Computed values

DFT-HSE06 gives CdSb2O6 (P-31m) a calculated Eg of 3.53 eV. In the lab, it shows a band gap of 3.48 eV (powder, diffuse reflectance).
DFT-r2SCAN gives In3Si23 (Pm-3n, cubic) a calculated Eg of 0.00 eV.
DFT-HSE06 gives Ba3Y4O9 (R32, rhombohedral) a calculated Eg of 4.79 eV. In the lab, Ba3Y4O9 (R3) shows a band gap of 5.59 eV (powder, diffuse reflectance).
DFT-HSE06 predicts that Mg2ZnS3 (Cmc21, orthorhombic) has a calculated Eg of 4.24 eV.
HSEsol gives CsMgP (P4/nmm) a calculated Eg of 1.93 eV.
r2SCAN+D4 predicts that HgAs2 (P-3m1) has a calculated Eg of 0.51 eV.
DFT-HSE06 predicts that LiCr(PO4)F (P-1, triclinic) has a calculated Eg of 4.28 eV.
DFT-r2SCAN predicts that Sc2Ir3Al (Cmmm, orthorhombic) has a calculated Eg of 0.00 eV.
DFT-r2SCAN gives Zr2MoIn (Fm-3m, cubic) a calculated Eg of 0.00 eV.
DFT-HSE06 gives CdAlSbSe (R3m, rhombohedral) a calculated Eg of 1.23 eV.
DFT-r2SCAN predicts that LaRh5As2 (Immm, orthorhombic) has a calculated Eg of 0.00 eV.
DFT-HSE06 gives Sr3Ge2O7 (I4/mmm, tetragonal) a calculated Eg of 3.38 eV.
DFT-HSE06 gives LiAsTeO6 (P-31c, trigonal) a calculated Eg of 4.74 eV.
G0W0 with spin-orbit coupling predicts that LiSnBr3 (R3c, rhombohedral) has a calculated Eg of 4.77 eV.
DFT-HSE06 predicts that Cu2HgGeTe2Se2 (C2) has a calculated Eg of 0.38 eV.
HSE06+D3 gives ZnSe (P6222) a calculated Eg of 1.87 eV. In experiments on ZnSe (F-43m), the band gap is 2.58 eV (298 K, direct).
DFT-HSE06 predicts that Zn4MnSe4S (Imm2, orthorhombic) has a calculated Eg of 2.69 eV.
DFT-HSE06 gives B2CS (I-42d, tetragonal) a calculated Eg of 2.22 eV.
DFT-HSE06 gives NaBi3O4Cl2 (Amm2, orthorhombic) a calculated Eg of 3.49 eV. Measurements on NaBi3O4Cl2 (alloy, I4/mmm) find a band gap of 3.04 eV (UV-vis diffuse reflectance).
DFT-HSE06 gives Mg2Ga2Se4S (P-3m1, trigonal) a calculated Eg of 1.55 eV.
r2SCAN+rVV10 gives Nb4H3Se2S6 (P-6m2, hexagonal) a calculated Eg of 0.00 eV.
DD-RSH-CAM with spin-orbit coupling predicts that CuHg2AlS4 (I-42m, tetragonal) has a calculated Eg of 1.83 eV.
DFT-HSE06 predicts that Bi3AsSe3 (P21/m, monoclinic) has a calculated Eg of 0.89 eV.
r2SCAN+U predicts that Li4Mn3O8 (C2/m, monoclinic) has a calculated Eg of 1.61 eV.
DFT-HSE06 predicts that Al2TeSe2 (I41md, tetragonal) has a calculated Eg of 3.19 eV.
DFT-HSE06 gives GdInO3 (Pnma, orthorhombic) a calculated Eg of 4.23 eV.
DFT-r2SCAN gives BaIr2Ga2 (Fddd, orthorhombic) a calculated Eg of 0.00 eV.
DFT-HSE06 gives Ba3Ga3N5 (C2/c, monoclinic) a calculated Eg of 2.55 eV.
DFT-HSE06 gives CuPt-ordered Ga0.5Al0.5As a calculated Eg of 1.77 eV.
DFT-HSE06 predicts that stannite-type Cu2ZnGeTe4 has a calculated Eg of 0.38 eV.
DFT-r2SCAN predicts that Zr3Pd4Zn4 (Immm) (no spin) has a calculated Eg of 0.00 eV.
DFT-HSE06 gives CdZnSi2P4 (I-4, tetragonal) a calculated Eg of 2.13 eV.